DFT results

With PET-OMAD-S (machine-learned potential), we obtain for ordered Hf₀.₅Zr₀.₅S₂ (R-3m) an average volume per atom of 18.4 Å³/atom. Calculations on ZnHgSTe (Pmm2) ([100]–[001] shear strain: +1.5%) with PBEsol yield an E_strain of 0.496 meV/atom and a tangential stress of 0.404 GPa. With PBEsol, we obtain for YAl₂Si₂ (P-3m1) (external pressure of 2 GPa) a change in cell volume of -2.248 %. With MACE-MPA-0 (machine-learned potential), we obtain for CuAlO₂ (P4mm) a formation energy from the elements of -1.45 eV atom⁻¹. With LDA, we obtain for Ge3Ta5C5Sn3 (P3m1) (remark: doubtful: it includes the strain energy of another functional's geometry) a formation energy from the elements of 0.51 eV atom⁻¹. Experiment gives Co (Fm-3m) a bulk modulus of 187 GPa (fcc). With PBE+rVV10L, we obtain for fcc Co a bulk modulus B of 223 GPa. With PBEsol, we obtain for a freestanding sheet of TaNbMo₂Se₈ a density of states N(E) averaged over approximately E_F ± 0.2 eV of 0.606 states/eV per atom. Calculations on LaCu₅ (P6/mmm) (at the lattice parameters of LaCo₅) with PBEsol yield a density of states N(E) averaged over approximately E_F ± 0.2 eV of 0.648 states/eV per atom. With PBE, we obtain for Hg₂PCl (P3m1) (at the lattice parameters of Cd₂PCl) (remark: doubtful) an average band velocity magnitude at E_F of 3.876 10⁵ m/s. With r2SCAN, we obtain for Ag₂P₂S₃Te₃ (Cm) (remark: doubtful: it includes the strain energy of another functional's geometry) a formation energy from the elements of -0.08 eV atom⁻¹. With r2SCAN, we obtain for TiMoN₂ (P4/mmm) a bulk modulus B of 322 GPa. Calculations on MgGeN2 (R3m) (+1.5% biaxial strain in the (0001) plane) with vdW-DF-cx (remark: without LO-TO splitting) yield a maximum zone-center phonon frequency (no LO-TO splitting) of 771 cm-1. Calculations on Ag₃BSe₃ (R-3c) with SevenNet-0 (machine-learned potential) (remark: doubtful: it relaxed to a cell whose proportions differ from the given one's by over 8%; without LO-TO splitting) yield a maximum zone-center phonon frequency (no LO-TO splitting) of 657 cm-1. With PBEsol, we obtain for ordered FeSn₀.₂₅Si₀.₇₅ (R3) a formation energy from the elements of -0.33 eV atom⁻¹. Experimentally, MnBi (P63/mmc) has a net moment of 2.05 μB/atom (at 5 K, by magnetometry, on a single crystal). With PBE, we obtain for MnBi (P6₃/mmc) a net spin moment of 1.70 Bohr magnetons per atom. Calculations on PdGe₂ (Cmce) with PBEsol yield a formation energy from the elements of -0.28 eV atom⁻¹. Calculations on Zr₃Ag₃Au₂ (Pmm2) with r2SCAN+D3(BJ) (remark: doubtful: it includes the strain energy of another functional's geometry) yield a formation energy from the elements of -0.15 eV atom⁻¹. Calculations on rock-salt TiC (Fm-3m) with PBE yield a density of states N(E) averaged over approximately E_F ± 0.4 eV of 0.162 states/eV per atom. With PET-OMAD-S+D3(BJ) (machine-learned potential), we obtain for scheelite-type HfGeO₄ (ε_biax = +1.5% in the (001) plane) an E_strain of 6.794 meV/atom and an average in-plane normal stress (+ tensile, − compressive) of 7.075 GPa. With r2SCAN, we obtain for IrPd₃Si₄ (Pm) (remark: doubtful: it includes the strain energy of another functional's geometry) a formation energy from the elements of -0.59 eV atom⁻¹. With PBEsol+D3(BJ), we obtain for Zn3Ge3P4F4 (Imm2) (at 6 GPa) an average volume per atom of 14.6 Å³/atom. With LDA, we obtain for In3Ga2As5 (Cm) (-3% biaxial strain in the (100) plane, other dimensions held) (remark: doubtful: the gap is so narrow that the bands may be crossed or inverted) a calculated minimum direct energy gap of 0.075 eV. Calculations on geikielite (MgTiO3) (R-3) (at 3 GPa) with PBEsol yield a change in cell volume of -1.679 %. With PBEsol, we obtain for TiV₂MoN₄ (P-3m1) (9% unlike-species pairs, P-3m1 ordering) an average volume per atom of 9.0 Å³/atom. Calculations on SnSSe (P6₃mc) (ε_biax = +0.75% in the (0001) plane) with PBE+D3 (remark: without LO-TO splitting) yield a maximum zone-center phonon frequency (no LO-TO splitting) of 308 cm-1. Calculations on ordered Cd₀.₅Zn₀.₅Se (P6₃mc) ((0001)-plane biaxial strain: +3%, cell clamped out of plane) with PET-OMat-S (machine-learned potential) yield a lowest zone-center optical phonon frequency (negative if imaginary) of 32.96 cm-1. With PBE+D3(BJ), we obtain for CsMgF₃ (Pm-3m) (+3% axial strain in the [111] direction) an average electron effective mass of 0.44 m₀. Calculations on NbVSe₂Te₂ (P-6m2) (external pressure of 3 GPa) with PBEsol yield a net spin moment of 0.11 Bohr magnetons per atom. Calculations on GeSiO4 (Cmmm) (+1.5% uniaxial strain along [100], other dimensions held) with WC yield a calculated minimum direct energy gap of 2.895 eV. Calculations on In₄P₂AsSb (Amm2) with PBE yield a formation energy from the elements of -0.17 eV atom⁻¹. As measured, SrGeO3 (C2/c) has a volume of 15.91 Å³/atom (293 K, diffraction). Calculations on SrGeO₃ (R32) with PBE yield an average volume per atom of 13.2 Å³/atom. In the lab, NdVO3 (Pm-3m) at ambient pressure shows a volume of 11.77 Å³/atom (diffraction). With PBEsol, we obtain for NdVO3 (Pm-3m) (at 6 GPa) an average volume per atom of 10.7 Å³/atom.